* Hf₂CSn MAX phase in P6₃/mmc: SCAN density of states within about 0.2 eV of the Fermi level 0.349 states/eV per atom
* bcc cobalt: WC density of states within about 0.2 eV of the Fermi level 1.504 states/eV per atom, mean Fermi velocity 3.178 10⁵ m/s, spin polarisation near the Fermi level -80.22 %, largest spin moment on one atom 1.781 μB; vs experimental value: Co (Im-3m): ordered moment 1.7 μB (film, for Co)
* hexagonal SbVSe₄ in P6̄m2, +2% biaxial strain in the (0001) plane, other dimensions held: PBE+D3(BJ) density of states within about 0.2 eV of the Fermi level 0.445 states/eV per atom, spin polarisation near the Fermi level -1.82 %, largest spin moment on one atom 1.064 μB, energy relative to the unstrained cell 7.054 meV/atom, mean in-plane stress, positive in tension 2.429 GPa
* rhombohedral InAlBi₂ in R3̄m: WC density of states within about 0.2 eV of the Fermi level 0.615 states/eV per atom, mean Fermi velocity 8.136 10⁵ m/s
* monoclinic TaPtS₄ in P2/m: r2SCAN+rVV10 density of states within about 0.2 eV of the Fermi level 0.562 states/eV per atom
* Sn4SiGe3 in P3m1: rSCAN (remark: doubtful) density of states within about 0.2 eV of the Fermi level 0.017 states/eV per atom
* NbSiC2 in P3m1, +0.75% uniaxial strain along [1-100]: GGA-PBE density of states within about 0.2 eV of the Fermi level 0.231 states/eV per atom
* HfMoN2 in P4/mmm: r²SCAN density of states within about 0.2 eV of the Fermi level 0.618 states/eV per atom, mean Fermi velocity 4.919 10⁵ m/s
* hexagonal NbSSe in P6̄m2: PBE+D3(BJ) density of states within about 0.2 eV of the Fermi level 0.898 states/eV per atom
* Ta3NbC4 in C2/m, +1% biaxial strain in the (001) plane: r²SCAN density of states within about 0.2 eV of the Fermi level 0.331 states/eV per atom, energy relative to the unstrained cell 4.719 meV/atom, mean in-plane stress, positive in tension 6.784 GPa
* rhombohedral CoPt in R3̄m, at 4 GPa: GGA-PBEsol density of states within about 0.2 eV of the Fermi level 0.980 states/eV per atom, mean Fermi velocity 4.181 10⁵ m/s, spin polarisation near the Fermi level -64.18 %, largest spin moment on one atom 1.915 μB, enthalpy relative to the P-6m2 structure -1.41 meV/atom; vs experimental value: CoPt (P4/mmm) at ambient pressure: ordered moment 1.7 μB (powder, for Co, neutron diffraction)
* rhombohedral Zr₃N₂ in R3̄c: GGA-PBE density of states within about 0.2 eV of the Fermi level 0.410 states/eV per atom
* fluorite-type PtAl2 in Fm-3m, +2% biaxial strain in the (001) plane: PBEsol+SOC density of states within about 0.2 eV of the Fermi level 0.399 states/eV per atom, mean Fermi velocity 9.308 10⁵ m/s
* NiAs-type molybdenum mononitride in P6₃/mmc, -4.5% uniaxial strain along [0001]: GGA-PBE density of states within about 0.2 eV of the Fermi level 0.459 states/eV per atom, mean Fermi velocity 6.799 10⁵ m/s, energy relative to the unstrained cell 43.40 meV/atom, uniaxial stress, positive in tension -30.26 GPa
* orthorhombic CoNiGeSi in Pmm2: GGA-PBEsol density of states within about 0.2 eV of the Fermi level 0.514 states/eV per atom, mean Fermi velocity 3.185 10⁵ m/s
* tetragonal PtCu₃As₂ in P4̄m2: SCAN density of states within about 0.2 eV of the Fermi level 0.356 states/eV per atom
* orthorhombic CuBePI in Pmm2, at 1 GPa: GGA-PBEsol density of states within about 0.2 eV of the Fermi level 0.290 states/eV per atom, mean Fermi velocity 4.697 10⁵ m/s
* monoclinic In₄S₃Te₃ in C2/m, -1% biaxial strain in the (100) plane: rVV10 density of states within about 0.2 eV of the Fermi level 0.178 states/eV per atom, energy relative to the unstrained cell 1.230 meV/atom, mean in-plane stress, positive in tension -0.750 GPa
* rhombohedral Ni₃TeP₃Cl₃ in R3, +0.8% uniaxial strain along [0001]: PBE+D3(BJ) density of states within about 0.2 eV of the Fermi level 0.649 states/eV per atom, energy relative to the unstrained cell 0.103 meV/atom, uniaxial stress, positive in tension 0.246 GPa
* tetragonal MoAg in P4/nmm: WC density of states within about 0.2 eV of the Fermi level 0.862 states/eV per atom, mean Fermi velocity 3.857 10⁵ m/s
* orthorhombic Y₂Re₄SiGeC₂ in Amm2: GGA-PBEsol (remark: doubtful: the average over energy may be far from the value at the Fermi level itself, and can even change the other way) density of states within about 0.2 eV of the Fermi level 0.489 states/eV per atom
* tetragonal ZrTiSe₄ in P4̄m2, at 0.5 GPa: PBE+rVV10L (remark: doubtful) density of states within about 0.2 eV of the Fermi level 0.127 states/eV per atom
* δ-TiH2 in Fm-3m, -1.5% biaxial strain in the (110) plane: r²SCAN density of states within about 0.2 eV of the Fermi level 0.435 states/eV per atom, mean Fermi velocity 2.097 10⁵ m/s, energy relative to the unstrained cell -1.394 meV/atom, mean in-plane stress, positive in tension 0.046 GPa
* MoAlGe in P3212, +2.4% biaxial strain in the (0001) plane: GGA-PBEsol density of states within about 0.2 eV of the Fermi level 0.584 states/eV per atom, energy relative to the unstrained cell 18.26 meV/atom, mean in-plane stress, positive in tension 7.864 GPa